Calculated properties

* half-Heusler titanium nickel stannide: PET-OMat-S (machine-learned potential) volume 17.5 Å³/atom [measured: volume = 17.47 Å³/atom (diffraction)]
* SnKP in P63mc: rev-vdW-DF2 volume 30.2 Å³/atom
* NbHf2CN2 in P-3m1: DFT (LDA) volume 11.1 Å³/atom
* WC-type zirconium monosulfide: optB88-vdW volume 18.1 Å³/atom [measured: ZrS (P4/nmm): volume = 19.88 Å³/atom (diffraction)]
* WMgBa2S6 in Fm-3m: AM05 volume 22.6 Å³/atom
* δ-hafnium mononitride, -3.6% biaxial strain in the (110) plane: DFT-r2SCAN volume 11.1 Å³/atom [measured: unstrained HfN (Fm-3m): volume = 11.53 Å³/atom (diffraction)]
* Al4CuPt in I422: optB88-vdW volume 16.1 Å³/atom
* fcc Ir in Fm-3m: DFT (LDA) volume 13.8 Å³/atom [measured: volume = 14.15 Å³/atom (diffraction)]
* CaC2-type barium dioxide: DFT-r2SCAN volume 16.6 Å³/atom [measured: volume = 16.33 Å³/atom (diffraction)]
* wurtzite aluminium nitride in P63mc, at 6 GPa: DFT-PBEsol volume 10.2 Å³/atom [measured: AlN (P63mc) at ambient pressure: volume = 10.43 Å³/atom (diffraction)]
* cubic indium(III) phosphide in F-43m: PET-MAD-S 1.6+D3(BJ) (machine-learned potential) volume 25.4 Å³/atom [measured: volume = 25.27 Å³/atom (diffraction)]
* ceria (cerium(IV) oxide): DFT-r2SCAN volume 13.5 Å³/atom [measured: volume = 13.20 Å³/atom (diffraction)]
* GaScN2 in P3m1: DFT-PBEsol volume 12.8 Å³/atom
* cubic perovskite CsHgF3 in Pm-3m, at 10 GPa: DFT-PBEsol volume 16.9 Å³/atom [measured: CsHgF3 (Pm-3m) at ambient pressure: volume = 19.09 Å³/atom (diffraction)]
* ZnMgSe2 in P3m1, -1.5% biaxial strain in the (0001) plane: SevenNet-l3i5 (machine-learned potential) volume 24.9 Å³/atom
* CdMgS2 in P3m1: PET-OMAD-S (machine-learned potential) volume 23.7 Å³/atom
* NbTaB2 in P-6m2: DFT-r2SCAN volume 14.6 Å³/atom
* L12 YPt3 in Pm-3m: DFT-r2SCAN volume 17.2 Å³/atom [measured: volume = 16.84 Å³/atom (diffraction)]
* 8H-carborundum, started as P63mc (form 1): PET-OMat-S (machine-learned potential) volume 10.5 Å³/atom [measured: volume = 10.34 Å³/atom (8-layer polytype, diffraction)]
* dizirconium silicide (Zr2Si) in I4/mcm: DFT (LDA) volume 18.5 Å³/atom [measured: volume = 19.29 Å³/atom (diffraction)]
* antifluorite dirubidium selenide in Fm-3m, -1.2% biaxial strain in the (001) plane: DFT-r2SCAN volume 42.9 Å³/atom [measured: unstrained Rb2Se (Fm-3m): volume = 42.97 Å³/atom (diffraction)]
* MoP in P-6m2, -0.8% uniaxial strain along [0001]: AM05 volume 14.0 Å³/atom [measured: unstrained MoP (P-6m2): volume = 14.35 Å³/atom (diffraction)]
* BeCdSSe in P3m1: DFT-PBEsol volume 20.5 Å³/atom
* Ti2CAl MAX phase: DFT-PBE volume 14.0 Å³/atom